Simulation summary

TASK gives ZnRbP [P-6m2] a theoretical E_gap of 2.14 eV.
DFT-HSE06 gives h-BN [P63/mmc] (+1.5% shear strain between [1-100] and [0001]) a theoretical E_gap of 5.55 eV. In experiments on unstrained BN (hexagonal, P63/mmc), the band gap is 6.4 eV (approximate).
GLLB-SC gives LiO [P-6m2] (under 12 GPa pressure) a theoretical E_gap of 3.52 eV. When LiO (P63/mmc) at ambient pressure is measured, the optical gap is 3.0 eV (powder, 295 K, UV/Vis diffuse reflectance).
DFT-PBEsol gives Al4PAs2Sb [Pmm2] a theoretical E_gap of 0.59 eV.